We ran GFN1-xTB (tight binding) on Ge3Si (space group C2/m) (-1.6% biaxial strain in the (100) plane) and found that its mean atomic volume is 23.2 Å³ per atom. We ran PBEsol on ordered Hf$_{0.5}$Zr$_{0.5}$N (space group P$\bar{6}$m2) and found that its average DOS within approximately ±0.2 eV of the Fermi level is 0.259 states/eV per atom. We ran non-SCC DFTB (tight binding) on orthorhombic tridymite (SiO$_{2}$) (space group C222$_{1}$) (+1.2% uniaxial strain along [100]) and found that its mean atomic volume is 14.1 Å³ per atom. In experiments on unstrained SiO2 (C2221), the volume is 15.08 Å³/atom (diffraction). When Cu2TiWO6 (space group R-3) is calculated with PET-MAD-S 1.6 (machine-learned potential), the G$_{H}$ is 82.06 GPa, the Young's modulus (Voigt–Reuss–Hill average) is 218.2 GPa, the C11 is 343.8 GPa, the C12 is 177.5 GPa, the C13 is 155.4 GPa and the C33 is 273.2 GPa. We ran LDA on Co$_{3}$Ge$_{2}$ (space group P$\bar{6}$m2) (+1.5% uniaxial strain along [0001], other dimensions held) and found that its average DOS within approximately ±0.2 eV of the Fermi level is 1.086 states/eV per atom, its degree of spin polarisation around E$_{F}$ is -34.10 % and its maximum site-projected spin moment is 0.596 μB. When hexagonal BN (+1% biaxial strain in the (0001) plane) is calculated with LDA, the calculated bandgap is 3.28 eV. When unstrained BN (hexagonal, P63/mmc) is measured, the band gap is 6.4 eV (approximate). When CuMnSb (space group I$\bar{4}$m2) (+2% uniaxial strain along [110]) is calculated with PBEsol, the mean atomic volume is 17.9 Å³ per atom. We ran PBEsol on Fe$_{4}$N (space group Pm$\bar{3}$m) (remark: doubtful) and found that its mean atomic volume is 10.1 Å³ per atom. Measurements on Fe4N (P-43m) find a volume of 10.89 Å³/atom (diffraction). We ran PBEsol on Hg5S4Se (space group Imm2) (remark: doubtful: two programs disagree under PBEsol) and found that its formation energy is -0.18 eV per atom. We ran PBEsol on TlGaTi$_{2}$S$_{6}$ (space group Pmm2) (+1.6% biaxial strain in the (001) plane, other dimensions held) (remark: doubtful) and found that its average nearest-neighbour interatomic distance is 2.336 Å, its shortest Ti nearest-neighbour distance is 2.128 Å and its d$_{max}$ from Ti to its first coordination shell is 2.604 Å. When FeCoNi (space group P3m1) is calculated with MEAM (force field), the C44 is 65.68 GPa. We ran PET-OMat-S (machine-learned potential) on 6R-CaGe$_{2}$ and found that its C44 is 37.32 GPa, its Poisson's ratio (Voigt–Reuss–Hill average) is 0.210, its polycrystalline longitudinal elastic wave velocity v$_{l}$ is 4.730 km/s, its v$_{t}$ (polycrystal) is 2.866 km/s and its Debye characteristic temperature from elastic data is 326.7 K.